Simulation summary

According to r²SCAN, WGe2 [I4/mmm] (-0.5% uniaxial strain along [110]) has a lowest optical phonon frequency at Γ (imaginary shown as negative) of 167.1 1/cm.
At the LDA level, InBN₂ [I4̄2d] (remark: doubtful: it includes the strain energy of another functional's geometry) shows a formation energy of -0.78 eV atom⁻¹.
According to GGA-PBEsol, CaScAu2Ga2 [P-3m1] (on the lattice of SrScAu2Ga2) has a lowest optical phonon frequency at Γ (imaginary shown as negative) of 59.49 1/cm.
At the r2SCAN+D3(BJ)-ATM level, MgAs₂ [Pna2₁] (remark: doubtful: it includes the strain energy of another functional's geometry) shows a formation energy of -0.37 eV atom⁻¹.
According to LDA, CuSiAsTe [R3m] has a volume per atom of 22.9 Å3/atom.
At the GGA-PBEsol level, SrLa₂Zn₃ [P4/mmm] shows a density of electronic states g(E) within roughly 0.2 eV on either side of the Fermi level of 0.815 states/eV per atom, a Hill shear modulus of 25.40 GPa, an E_Hill of 63.63 GPa, a C11 of 65.60 GPa, a C12 of 33.04 GPa and a C13 of 29.69 GPa.
According to HSE, Ba₂SiO₄ [Fddd] has a computed smallest direct gap of 5.768 eV.
According to MEAM (force field), L10 VPt (-2% uniaxial strain along [001]) (remark: without LO-TO splitting) has a maximum zone-center phonon frequency (no LO-TO splitting) of 548 1/cm.
According to r2SCAN0, BaTeI [Immm] has a computed smallest direct gap of 2.823 eV.
According to GGA-PBEsol, rutile (TiO₂) has a volume per atom of 10.3 Å3/atom. Experiment gives it a volume of 10.39 Å³/atom (300 K, diffraction).
At the r²SCAN level, MgAgSeSO₆ [Cm] shows a volume per atom of 14.2 Å3/atom.
According to HSE, Zn₃Al [C2/m] (-1% biaxial strain in the (010) plane) (remark: doubtful: the k-mesh, or the interpolation on it, may be too coarse) has a strain-induced change in total energy of 1.558 meV/atom and a mean in-plane stress (negative in compression) of -1.108 GPa.
At the GGA-PBEsol level, BaAuIn₅ [P4/mmm] shows a formation energy of -0.30 eV atom⁻¹.
At the AM05 level, TlBr₂I [P6₃/mmc] shows a formation energy of -0.54 eV atom⁻¹.
According to GGA-PBEsol, TaV₂SiC₄ [P3m1] (at 4.5 GPa) has a lowest optical phonon frequency at Γ (imaginary shown as negative) of 81.21 1/cm.
According to r²SCAN, Tl₂PbI₄ [C2/m] has a computed smallest direct gap of 2.313 eV.